C9H9ClN2O2 [P-1]
functional: r2SCAN+D3(BJ)
V/N: 9.6 Å³ per atom
experiment: volume 10.20 Å³/atom (298 K, diffraction)

Ni2UB2C [I4/mmm]
functional: PET-OMat-S (machine-learned potential)
V/N: 10.7 Å³ per atom

ZnUSr2O6 [Fm-3m]
functional: DFT (r2SCAN)
V/N: 14.0 Å³ per atom

TiSnBa2O6 [Fm-3m]
functional: MACE-MPA-0 (machine-learned potential)
V/N: 13.8 Å³ per atom

AlCu2Ti [Fm-3m], under biaxial strain of -1.2% in the (111) plane
functional: DFT (PBEsol)
V/N: 13.1 Å³ per atom
experiment: unstrained AlCu2Ti (Fm-3m): volume 13.66 Å³/atom (diffraction)

nitrogen [P21], under 2 GPa
functional: PET-MAD-S 1.6+D3(BJ) (machine-learned potential)
V/N: 16.5 Å³ per atom

Nb7Mo [P4/mmm], +0.75% biaxial strain in the (110) plane
functional: DFT (PBEsol)
V/N: 17.3 Å³ per atom

LaCuAl4Ge2 [R-3m]
functional: hybrid DFT (HSE06)
V/N: 19.9 Å³ per atom

ZnNi4U [F-43m], under biaxial strain of +1.6% in the (001) plane
functional: SevenNet-l3i5 (machine-learned potential)
V/N: 13.6 Å³ per atom

Co6MoTi [P-6m2], under biaxial strain of -2% in the (0001) plane
functional: DFT (r2SCAN)
V/N: 10.8 Å³ per atom

IrN2 [P21/c]
functional: hybrid DFT (HSE06)
V/N: 9.1 Å³ per atom

MoNiCuAl [P4mm]
functional: DFT (PBEsol)
V/N: 12.6 Å³ per atom

tetragonal SrSnO3 [I4/mcm], at 1.5 GPa
functional: DFT (r2SCAN)
V/N: 13.2 Å³ per atom
experiment: SrSnO3 (Pnma) at ambient pressure: volume 13.13 Å³/atom (diffraction)

Zr4SiN5 [R-3m]
functional: BEEF-vdW
V/N: 11.4 Å³ per atom

Hf4Mn [I4/m]
functional: hybrid DFT (HSE06)
V/N: 20.1 Å³ per atom

Lu4FeCd3 [P4/mmm]
functional: GAM
V/N: 24.3 Å³ per atom

lithium aluminum disulfide [R3m]
functional: PET-MAD-S 1.6 (machine-learned potential)
V/N: 17.3 Å³ per atom

V2Ta [Cmmm]
functional: DFT (PBEsol)
V/N: 14.6 Å³ per atom
experiment: V2Ta (Fd-3m): volume 15.29 Å³/atom (diffraction)

CoNiSi4 [Pmmn], +1.5% biaxial strain in the (100) plane
functional: DFT (r2SCAN)
V/N: 12.9 Å³ per atom

In2CuPd [P-6m2]
functional: PET-OMat-S (machine-learned potential)
V/N: 18.5 Å³ per atom

Sc4SbS3 [I4/mmm]
functional: DFT (r2SCAN)
V/N: 19.9 Å³ per atom

InBa2SbP [P21/m], under 2 GPa
functional: DFT (PBEsol)
V/N: 32.2 Å³ per atom

Hf3MoN3 [R3m], at 1.5 GPa
functional: DFT (PBEsol)
V/N: 12.4 Å³ per atom

PdCo2Fe4Mn [P42/mmc]
functional: MACE-MPA-0 (machine-learned potential)
V/N: 12.4 Å³ per atom